[DFT-PBE] Ruddlesden–Popper K2La2Ti3O10: calculated direct band gap = 2.27 eV
[DFT-r2SCAN] cubic MnIr2S4 in Fd-3m, No. 227: calculated direct band gap = 1.09 eV
[r2SCAN+U] cubic HfO2 in Fm-3m, No. 225, non-spin-polarized: calculated direct band gap = 4.30 eV [measured: HfO2 (monoclinic, P21/c): smallest direct gap = 5.61 eV (powder, 300 K, diffuse reflectance)]
[DFT-HSE06] NiPS in C2/c: calculated direct band gap = 2.35 eV
[DFT-HSE06] NaAsF6 in Fm-3m: calculated direct band gap = 8.11 eV
[DFT-HSE06] CsCu2Cl3 in Cmcm: calculated direct band gap = 3.57 eV, theoretical density = 3.60 g/cm3 [measured: CsCu2Cl3 (Cmcm): optical gap = 4.33 eV (film, 90 K, optical absorption)]
[DFT-r2SCAN] cubic MnSnF6 in Fm-3m, No. 225: calculated direct band gap = 2.10 eV
[r2SCAN+rVV10] tetragonal TlRe3Te4Cl2 in I-4m2, No. 119: calculated direct band gap = 1.23 eV
[HSEsol] BaAu2S2 in I4/mmm: calculated direct band gap = 1.00 eV, theoretical density = 9.17 g/cm3, energy relative to competing phases = 297 meV/atom [measured: BaAu2S2 (I41/amd): band gap = 2.49 eV]
[DFT-HSE06] tetragonal RhSbO4 in I4_1md, No. 109: calculated direct band gap = 2.18 eV
[DFT-HSE06] KSiBS4 in I222: calculated direct band gap = 4.18 eV
[HSEsol] BaLa2Se4 in C2/m: calculated direct band gap = 2.79 eV, theoretical density = 4.82 g/cm3, energy relative to competing phases = 70 meV/atom
[DFT-HSE06] Sr2Bi2O2Se3 in C2/m: calculated direct band gap = 1.73 eV
[DFT-HSE06] orthorhombic ordered K0.5Na0.5BO2 in Pmn2_1, No. 31: calculated direct band gap = 5.79 eV, theoretical density = 2.20 g/cm3, energy relative to competing phases = 38 meV/atom
[r2SCAN+U] cubic CdFeIn4O8 in F-43m, No. 216: calculated direct band gap = 0.41 eV
[DFT-HSE06] monoclinic Li2TiO3 in C2/m, No. 12: calculated direct band gap = 4.87 eV, theoretical density = 3.47 g/cm3, energy relative to competing phases = -49 meV/atom [measured: Li2TiO3 (C2/c): density = 3.42 g/cm³]
[DFT-HSE06] orthorhombic CsBeF3 in Pnma, No. 62: calculated direct band gap = 9.23 eV
[DFT-r2SCAN] triclinic (AsH2Cl)(PH2Cl) in P1, No. 1: calculated direct band gap = 3.89 eV
[DFT-r2SCAN] rhombohedral MgHfF6 in R-3, No. 148: calculated direct band gap = 8.55 eV
[r2SCAN+rVV10] triclinic H8P2O9 in P1, No. 1, non-spin-polarized: calculated direct band gap = 6.40 eV
[DFT-HSE06] cubic RbBF4 in F-43m, No. 216: calculated direct band gap = 9.40 eV
[DFT-HSE06] cubic Ac2S3 in Ia-3, No. 206, non-spin-polarized: calculated direct band gap = 3.87 eV, theoretical density = 5.46 g/cm3 [measured: Ac2S3 (bcc, I-43d): density = 6.75 g/cm³]
[DFT-HSE06] NiMnI2 in P-4m2: calculated direct band gap = 1.65 eV
[DFT-HSE06] triclinic LiSeO3F in P1, No. 1: calculated direct band gap = 6.16 eV